Computed values

When ordered PbSe0.75Te0.25 [No. 12] (-0.75% biaxial strain parallel to (100)) is calculated with PBEsol, the lattice parameter a is 14.63 Å, the lattice parameter b is 4.343 Å, the c lattice constant is 7.513 Å, the crystallographic density Dx is 8.426 g/cm3, the average nearest-neighbour interatomic distance is 3.065 Å and the shortest Se–neighbor distance in the first coordination shell is 3.045 Å. We ran optB88-vdW on NaTl-type InLi and found that its average DOS within approximately ±0.2 eV of the Fermi level is 0.242 states/eV per atom and its Fermi velocity averaged over the Fermi surface is 6.359 10⁵ m/s. We ran r2SCAN on CoLa2O5Sr [No. 140] and found that its net magnetic moment μ is 0.00 μB/atom. We ran PBEsol on As2Bi3GaIn4 [No. 119] and found that its volume is 32.9 Å³/atom. When antifluorite Li2Te (uniaxially strained by -4.5% along [001], zero transverse strain) is calculated with PBEsol, the lowest q = 0 optical phonon frequency ν_opt (minus sign if imaginary) is 274.9 cm⁻¹, the mean clamped-ion dielectric constant is 5.195, the zero-frequency electronic refractive index (directional average) is 2.279 and the Δn (ne − no) is -0.022. We ran SCAN on a 2D form of MoSe2 (same cell size and shape as MoS2) and found that its electron affinity χ is 3.79 eV. When As2NiSn [No. 160] (uniaxial strain ε = -1% along [11-20]) is calculated with PET-OMAD-S (machine-learned potential), the total energy per atom referenced to zero strain is 0.301 meV atom⁻¹ and the tension-positive uniaxial stress is -0.455 GPa. When TaWC2 [C2/m] (-2.25% biaxial strain in the (001) plane) is calculated with PBEsol, the average DOS within approximately ±0.2 eV of the Fermi level is 0.357 states/eV per atom, the total energy per atom referenced to zero strain is 25.18 meV atom⁻¹ and the average in-plane stress (tensile positive) is -17.02 GPa. When wurtzite SiGe [P63mc] is calculated with LDA, the theoretical band gap is 0.36 eV. When Si0.5Ge0.5 (alloy, amorphous) is measured, the optical gap is 1.43 eV (film, hydrogenated a-Si,Ge:H, about 50 at.% Ge, magnetron sputtered, Tauc plot). We ran SevenNet-0 (machine-learned potential) on Cl3Fe [No. 221] and found that its volume is 25.7 Å³/atom. In the lab, Cl3Fe (R-3) shows a volume of 23.12 Å³/atom (diffraction). When GaNi2Ru [No. 225] (pressurized to 12 GPa) is calculated with PBE, the volume is 11.9 Å³/atom. When ordered InP0.4Sb0.6 [No. 160] (-1.5% biaxial strain parallel to (11-20)) is calculated with PBEsol, the total energy per atom referenced to zero strain is 4.058 meV atom⁻¹ and the average in-plane stress (tensile positive) is -1.410 GPa. When CrMnP2S6 [No. 5] (+1.5% biaxial strain parallel to (001)) is calculated with HSE06, the largest on-site spin moment is 4.451 μB. When GdYGe2 [Amm2] (+1% biaxial strain in the (100) plane) is calculated with PET-OMat-S (machine-learned potential), the volume is 23.8 Å³/atom. When MnFePd6 [P4/mmm] is calculated with WC, the average DOS within approximately ±0.2 eV of the Fermi level is 0.730 states/eV per atom, the spin polarisation in the vicinity of the Fermi level is -10.76 % and the largest on-site spin moment is 3.746 μB. We ran mBJ on ordered Mg0.5Zn0.5O [No. 156] (-3% biaxial strain parallel to (0001)) and found that its harmonic mean of the directional hole effective masses is 1.488 m_0. We ran Stillinger-Weber (force field) on 4H-SZn (+1.6% biaxial strain parallel to (0001)) and found that its total energy per atom referenced to zero strain is 2.888 meV atom⁻¹ and its average in-plane stress (tensile positive) is 1.467 GPa. We ran HSEsol on MoS4V [No. 187] (-2.4% biaxial strain parallel to (0001)) and found that its largest on-site spin moment is 0.930 μB. We ran PET-MAD-S 1.6 (machine-learned potential) on Mo5Ta3 [No. 47] (+3% biaxial strain parallel to (010)) and found that its volume is 17.0 Å³/atom. When ordered Zr0.25Ti0.75Si0.75Ge0.25 [No. 6] (+3.6% biaxial strain parallel to (001)) is calculated with r2SCAN, the maximum distance from Ti to its first-shell neighbors is 2.978 Å and the lattice strain perpendicular to the (001) planes is -2.854 %. We ran r2SCAN on ilmenite-type GeMnO3 [No. 148] (pressurized to 20 GPa) and found that its volume is 9.6 Å³/atom. In experiments on GeMnO3 (Pbca) at ambient pressure, the volume is 12.07 Å³/atom (diffraction). We ran PBE on ordered TiTa0.5Nb0.5SiGe [No. 25] and found that its lattice parameter a is 3.619 Å, its lattice parameter b is 4.652 Å, its c lattice constant is 7.577 Å, its crystallographic density Dx is 7.433 g/cm3, its average nearest-neighbour interatomic distance is 2.581 Å and its shortest Ti–neighbor distance in the first coordination shell is 2.542 Å. When Ni3PtSi4 [No. 6] (+1.5% biaxial strain parallel to (001)) is calculated with revTPSS, the average DOS within approximately ±0.2 eV of the Fermi level is 0.264 states/eV per atom. When PdSi2Ti [No. 26] (+1.5% biaxial strain parallel to (001)) is calculated with PBEsol, the lattice parameter a is 3.787 Å, the lattice parameter b is 4.829 Å, the c lattice constant is 6.392 Å, the crystallographic density Dx is 5.979 g/cm3, the average nearest-neighbour interatomic distance is 2.463 Å and the shortest Si–neighbor distance in the first coordination shell is 2.456 Å.